Calculated properties

LiH2N (Fddd) by r2SCAN -> volume per atom 7.9 Å3/atom [experiment: LiH2N (I-4): volume 8.15 Å³/atom (diffraction)]
Al4P3As (Cm) by PET-OMat-S (machine-learned potential) -> volume per atom 21.5 Å3/atom
La$_8$Sn$_5$Pb (I$\bar{4}$) by PBEsol -> volume per atom 32.4 Å3/atom
Al4As2PSb (Cm) by PET-OMat-S (machine-learned potential) -> volume per atom 24.4 Å3/atom
SnPbZr$_6$O$_8$F$_{12}$ (F$\bar{4}$3m) by SevenNet-0 (machine-learned potential) -> volume per atom 12.1 Å3/atom
2H-SnS2 (P-3m1) by PBE+D3(BJ) -> volume per atom 22.5 Å3/atom
TbLaTe$_6$ (Amm2) by PBE+D3(BJ) (remark: not the ground state) -> volume per atom 30.1 Å3/atom
Pd$_3$PtS$_4$ (Fmmm) by PBEsol -> volume per atom 18.4 Å3/atom
NaLiNb$_2$O$_6$ (R3) by MACE-MPA-0 (machine-learned potential) -> volume per atom 12.0 Å3/atom
AlGa$_3$As$_4$ (Cm) by LDA -> volume per atom 22.3 Å3/atom
Si$_5$GeN$_8$ (R$\bar{3}$m) by PBEsol -> volume per atom 8.6 Å3/atom
α-V$_2$O$_5$ by SevenNet-0 (machine-learned potential) (remark: doubtful: it relaxed to a cell whose proportions differ from the given one's by over 8%) -> volume per atom 14.5 Å3/atom [experiment: volume 12.80 Å³/atom (292 K, diffraction)]
SnSi$_2$Ge$_3$ (Pmn2$_1$) by r2SCAN -> volume per atom 23.5 Å3/atom
MgSiAsP (I2$_1$2$_1$2$_1$) by LDA -> volume per atom 21.6 Å3/atom
pyrite-type MgTe2 (Pa-3) by SevenNet-0 (machine-learned potential) -> volume per atom 30.1 Å3/atom [experiment: volume 28.89 Å³/atom (diffraction)]
InGaO$_3$ (R32) by PBE -> volume per atom 11.6 Å3/atom [experiment: InGaO3 (P63/mmc): volume 11.42 Å³/atom (diffraction)]
TaSiC$_2$ (P3m1) by MACE-MPA-0 (machine-learned potential) -> volume per atom 12.6 Å3/atom
TiNb$_2$MnP$_2$ (Pmn2$_1$) by MACE-MPA-0 (machine-learned potential) -> volume per atom 14.1 Å3/atom
β-NaFeO2-type ZnGeN$_2$ by PET-OMAD-S (machine-learned potential) -> volume per atom 11.3 Å3/atom [experiment: volume 11.40 Å³/atom (diffraction)]
Mg$_2$SiGeO$_6$ (Cm) by PBEsol -> volume per atom 10.5 Å3/atom
antifluorite K₂PtCl₆ by PBEsol -> volume per atom 25.4 Å3/atom [experiment: volume 24.95 Å³/atom (8 K, diffraction)]
In$_3$Ga$_2$P$_5$ (I$\bar{4}$m2) by r²SCAN+rVV10 -> volume per atom 23.2 Å3/atom
Al$_5$InGa$_2$N$_6$As$_2$ (Imm2) by PBEsol -> volume per atom 13.8 Å3/atom
Pb₄SnSeTeS₃ (Imm2) by PET-MAD-S 1.6 (machine-learned potential) -> volume per atom 28.6 Å3/atom